Calculated properties

| compound | space group | system | theory | remark | result | experimental value |
|---|---|---|---|---|---|---|
| Au2IrMg3 | P4/mmm, no. 123 | indium-for-magnesium substitution (next to 4 Au, 4 Ir and 6 Mg), 1 of 12 replaced | optB88-vdW | doubtful: the k-mesh, or the interpolation on it, may be too coarse | electronic DOS in a window of about ±0.4 eV centered on the Fermi energy 0.276 states/eV per atom | - |
| ordered GaSe0.5S0.5 | - | neutral selenium antisite on the gallium site (next to 1 Ga, 1 S and 2 Se) in a sheet, 32-atom supercell | r2SCAN+D3(BJ)-ATM | - | calculated largest gap near EF 0.871 eV; calculated E_LUMO − E_HOMO 0.539 eV | - |
| InAu4Ag | C2, no. 5 | - | SevenNet-l3i5 (machine-learned potential) | - | E_f -0.1 eV atom⁻¹ | - |
| Al2MgSe4 | R-3m, no. 166 | - | r2SCAN+D4 | doubtful: it includes the strain energy of another functional's geometry | E_f -1.1 eV atom⁻¹ | - |
| Ti6CoCu | I4/mmm | (100) surface, 10.5 Å film | PBEsol | - | work function φ 4.0 eV | - |
| NbCl2I2 | Immm | neutral I vacancy (site 2 of 2), 40-atom cell | r2SCAN+rVV10 | - | total spin magnetic moment of the cell 1 μB; highest spin moment of any atom 0.158 μB | - |
| CoCr2 | I4/mmm, no. 139 | rhodium-for-cobalt substitution, 1 of 9 replaced | LDA (VWN) | - | electronic DOS in a window of about ±0.4 eV centered on the Fermi energy 1.019 states/eV per atom | - |
| GaBiO3 | P2_1/c, no. 14 | - | r2SCAN | - | a 7.290 Å; length of lattice vector b 5.193 Å; unit-cell edge length c 8.442 Å | - |
| Ni2Si | P4/nmm | (100) surface, 15.3 Å film | r2SCAN | - | electronic DOS in a window of about ±0.2 eV centered on the Fermi energy 0.279 states/eV per atom | - |
| In8AgCa2 | P4/mmm, no. 123 | neutral indium monovacancy (site 1 of 3), 33-atom supercell | PBEsol | - | electronic DOS in a window of about ±0.4 eV centered on the Fermi energy 0.419 states/eV per atom | - |
| ordered SrSe0.8Te0.2(001) surface | I4/m, no. 87 | thickness t = 12.6 Å | LDA | doubtful: it includes the strain energy of another functional's geometry | E_surf 0.4 J/m2 | - |
| FeAs2O | Pmc2_1, no. 26 | neutral oxygen monovacancy, 32-atom supercell | rVV10 | - | total spin magnetic moment of the cell 0.000 μB; highest spin moment of any atom 2.939 μB | - |
| Ti4AlGeC2 | P-6m2 | - | LDA | - | electronic DOS in a window of about ±0.4 eV centered on the Fermi energy 0.403 states/eV per atom | - |
| CuAg2Mg | I-4m2, no. 119 | neutral hydrogen interstitial, 36-atom supercell | r2SCAN+SOC | - | electronic DOS in a window of about ±0.4 eV centered on the Fermi energy 0.266 states/eV per atom | - |
| Sc2CrF8 | C2/m | (110) surface, 10.2 Å film | PBEsol | - | E_surf 0.6 J/m2 | - |
| Hf2PdNi3Al2 | P3m1 | - | r2SCAN+rVV10 | - | E_f -0.7 eV atom⁻¹ | - |
| delta-WN | P-6m2, no. 187 | fluorine-for-nitrogen substitution, 25% F-doped | vdW-DF3-opt1 | - | electronic DOS in a window of about ±0.4 eV centered on the Fermi energy 0.448 states/eV per atom | - |
| SrTe2(100) surface | I4/mcm, no. 140 | thickness t = 13.8 Å | PET-MAD-S 1.6 (machine-learned potential) | - | E_surf 0.5 J/m2 | - |
| ordered Mg0.5Cd0.5Te | I-42d, no. 122 | - | r2SCAN+D3(BJ)+SOC | - | me* 0.16 m_0 | - |
| Ta4Pt4SiGe3 | Pm | - | r2SCAN | - | average nearest-neighbor distance around Si (CN = 9) 2.603 Å; average nearest-neighbor distance around Ge (CN = 9) 2.652 Å | - |
| GaMg3 | - | (111) film, approximately 12 Å thick, with In on the outermost Ga sites | PBEsol | doubtful | electronic DOS in a window of about ±0.2 eV centered on the Fermi energy 0.376 states/eV per atom | - |
| Ga4NP2As | P3m1 | (11-20) surface, 7.4 Å film | r2SCAN | - | mean NN distance 2.169 Å; slab thickness between the outermost nuclei 6.637 Å; minimum distance between any two atoms 1.847 Å | - |
| SnCuCa | Pnma, no. 62 | neutral tin monovacancy, 24-atom supercell | r2SCAN | - | electronic DOS in a window of about ±0.4 eV centered on the Fermi energy 0.418 states/eV per atom | - |
| black ZnP2 | - | palladium-for-phosphorus substitution (site 4 of 4), 3.12% Pd-doped | HSE06 | - | calculated largest gap near EF 0.816 eV | undoped ZnP2 (beta, monoclinic, P21/c): band gap 1.6 eV (exciton optical spectroscopy) |